Computed values

According to HSE06@PBE, Ag2GeS3 (Cmc21) has a calculated band-gap energy of 1.4 eV. As measured, it has a band gap of 1.98 eV (optical absorption edge).

At the PBE+D3(BJ) level, ZnCdSn2O6 (R3) shows a calculated band-gap energy of 1.2 eV.

According to HSE06 hybrid DFT, the (11-20) surface of Al2PAs (R3m) (9.9 Å film) has a calculated band-gap energy of 1.5 eV.

According to r2SCAN meta-GGA, CaCdC2O6 (P21/c) has a calculated band-gap energy of 4.4 eV.

According to GGA-PBEsol, a (0001) slab of niobium disilicide (roughly 9 Å in thickness, outermost Nb sites occupied by V) has a calculated band-gap energy of 0.0 eV.

According to HSE06@PBE, a nanosheet of cadmium dichloride (R-3m) (1 ML) has a calculated band-gap energy of 5.2 eV. Experiment gives bulk CdCl2 (R-3m) a band gap of 6.4 eV (single crystal, near-normal-incidence reflectance).

According to GGA-PBE, a nanosheet of Pt2S2SeTe (P3m1) (N = 3 layers) has a calculated band-gap energy of 0.0 eV.

At the GW (G0W0 from PBE) level, In4AlAs2P2Sb (C2) shows a calculated band-gap energy of 0.9 eV.

At the r2SCAN meta-GGA level, the tetragonal caesium superoxide(001) surface (d_slab = 10.7 Å) shows a calculated band-gap energy of 0.0 eV.

At the DFT-LDA level, a (11-20) film of CaMg2Bi2 (about 10 Å thick, with N for the outermost Bi) shows a calculated band-gap energy of 0.0 eV.

At the GGA-PBEsol level, the TaVC2(110) surface (P4/mmm) (d_slab = 8.7 Å) shows a calculated band-gap energy of 0.0 eV.

At the B3LYP level, YScNb2O8 (P2) shows a calculated band-gap energy of 5.2 eV.

At the HSE06@PBE level, the SnSi2Ge3(100) surface (I-4m2) (d_slab = 4.1 Å, hydrogen termination) shows a calculated band-gap energy of 2.1 eV.

According to HSE06 hybrid DFT, gallium(III) phosphate (I-4) has a calculated band-gap energy of 6.7 eV. Experimentally, GaPO4 (P3121) has a band gap of 7.1 eV.

According to HSE06@PBE, the (100) surface of Ga5P4As (Imm2) (7.9 Å film) has a calculated band-gap energy of 1.9 eV. When bulk GaP0.8As0.2 (alloy, F-43m) is measured, the band gap is 2.06 eV (polycrystal, indirect, photovoltaic and luminescence).

At the HSE06@PBE level, a nanosheet of 4H-gallium monoselenide (1 ML) shows a calculated band-gap energy of 2.9 eV. In experiments on GaSe (P63mc), the band gap is 3.0 eV (film, 2 layers, 77 K, scanning tunnelling spectroscopy).

At the HSE06@PBE level, Ca3In2As4 (Pnnm) shows a calculated band-gap energy of 0.8 eV.

According to HSE06@PBE, the zinc-blende SiGe(110) surface (d_slab = 7.9 Å, hydrogen termination) has a calculated band-gap energy of 1.9 eV. Experimentally, Si0.5Ge0.5 (alloy, amorphous) has an optical gap of 1.43 eV (film, hydrogenated a-Si,Ge:H, about 50 at.% Ge, magnetron sputtered, Tauc plot).

According to PBE0, Ti3F6Br4Cl2 (C2/m) has a calculated band-gap energy of 2.6 eV.

At the GGA-PBE level, Sc2InN3 (C2/m) shows a calculated band-gap energy of 0.8 eV.

According to DFT-LDA, rock-salt lead monoselenide has a calculated band-gap energy of 0.2 eV. Experimentally, PbSe (Fm-3m) has a band gap of 0.27 eV (cubic, 300 K).

At the HSE06@PBE level, the zinc-blende gallium mononitride(110) surface (d_slab = 9.5 Å) shows a calculated band-gap energy of 2.8 eV. In the lab, bulk GaN (zincblende, F-43m) shows a band gap of 3.3 eV (0 K, direct).

According to DFT-LDA, a nanosheet of niobium(IV) selenide (R-3m) (N = 3 layers) has a calculated band-gap energy of 0.0 eV. In experiments on bulk NbSe2 (2H, P63/mmc), the band gap is 0 eV (a metal, no gap).

At the r2SCAN+D3(BJ) level, a nanosheet of CdTeMoO6 (P-421m) (1 ML) shows a calculated band-gap energy of 3.6 eV. In the lab, bulk CdTeMoO6 (tetragonal, P-421m) shows a band gap of 3.59 eV.

At the r2SCAN meta-GGA level, the (11-20) surface of wurtzite CdO (P63mc) (7.3 Å film) shows a calculated band-gap energy of 1.0 eV. Experiment gives bulk CdO (Fm-3m) an optical gap of 2.2 eV.

At the HSE06@PBE level, the CaPbS2(11-20) surface (R-3m) (d_slab = 4.1 Å) shows a calculated band-gap energy of 3.4 eV.

At the GGA-PBEsol level, the (0001) surface of Fe2Ni (P-3m1) (7.2 Å film) shows a calculated band-gap energy of 0.0 eV.

At the r2SCAN meta-GGA level, a sheet of 1T-Sc2CCl2 (P-3m1) (3 layers) shows a calculated band-gap energy of 1.1 eV.

According to HSE06@PBE, the (0001) surface of SiSn (P-6m2) (7.0 Å film, hydrogen-capped) has a calculated band-gap energy of 1.1 eV.

According to HSE06@PBE, the 4H-carborundum(10-10) surface (P63mc) (d_slab = 8.0 Å, hydrogen termination) has a calculated band-gap energy of 3.8 eV. Experimentally, bulk SiC (4H, P63mc) has a band gap of 3.2 eV (298 K).

According to HSE06 hybrid DFT, Mg2CdZn3Se6 (P31m) has a calculated band-gap energy of 2.7 eV.

According to GGA-PBEsol, the (11-20) surface of In2AlP2As (P3m1) (8.2 Å film) has a calculated band-gap energy of 1.2 eV.